DFT results

[PBE] CaNb2O6Sr (space group P4mm, No. 99): V/N = 13.3 Å³/atom
[r2SCAN] NbO4V (space group I41md, No. 109): V/N = 11.0 Å³/atom
[r2SCAN] CdAlGaSe4 (space group C2): V/N = 26.0 Å³/atom
[PET-OMAD-S (machine-learned potential)] In2AlGaS2Te2 (space group C2): V/N = 26.6 Å³/atom
[PBEsol] Al5InP6 (space group Cm): V/N = 21.2 Å³/atom
[rigid-ion Morse (force field)] GeO6Si2 (space group C2, No. 5): V/N = 13.7 Å³/atom
[MACE-MPA-0 (machine-learned potential)] GeSi (space group R-3m, No. 166): V/N = 21.7 Å³/atom
[PBEsol] GeO8SiZr2 (space group I-4, No. 82): V/N = 10.1 Å³/atom
[SevenNet-l3i5 (machine-learned potential)] indium sesquioxide (space group C2/m, No. 12): V/N = 13.8 Å³/atom [experimental value: In2O3 (R-3c): volume = 12.61 Å³/atom (diffraction)]
[r2SCAN] AlB2InP4 (space group Amm2, No. 38): V/N = 16.9 Å³/atom
[SevenNet-0 (machine-learned potential)] Cu2InGaO4 (space group P-3m1): V/N = 12.8 Å³/atom
[PBE] NiPdSi2 (space group P21/m, No. 11): V/N = 13.7 Å³/atom
[PBEsol] BaCd2Sb2 (space group P-3m1, No. 164): V/N = 31.6 Å³/atom
[PBEsol] N4Na4NbSc (space group P2/m, No. 10): V/N = 16.0 Å³/atom
[SevenNet-l3i5 (machine-learned potential)] Ag6AsO8P (space group P23, No. 195): V/N = 14.8 Å³/atom
[LDA] 4H(b)-tantalum(IV) selenide: V/N = 20.4 Å³/atom [experimental value: volume = 21.75 Å³/atom (diffraction)]
[PET-MAD-S 1.6+D3(BJ) (machine-learned potential)] Al2B3GaP6 (space group Cm, No. 8): V/N = 15.6 Å³/atom
[PBE] N4Ti3Zr (space group Cmmm, No. 65): V/N = 10.3 Å³/atom
[PBE] Al3InGa2As6 (space group P1): V/N = 24.5 Å³/atom
[PBE+D3] Al4PAsSb2 (space group Pm): V/N = 25.6 Å³/atom
[PET-MAD-S 1.6 (machine-learned potential)] Sc3InN4 (space group C2/m): V/N = 11.6 Å³/atom
[PBEsol] CdHgS4Zn2 (space group P3m1, No. 156): V/N = 22.0 Å³/atom
[PBEsol] Ge3O8Sn (space group P2, No. 3): V/N = 9.9 Å³/atom
[PBE+D3(BJ)] CuO2Sn (space group P4mm, No. 99): V/N = 15.0 Å³/atom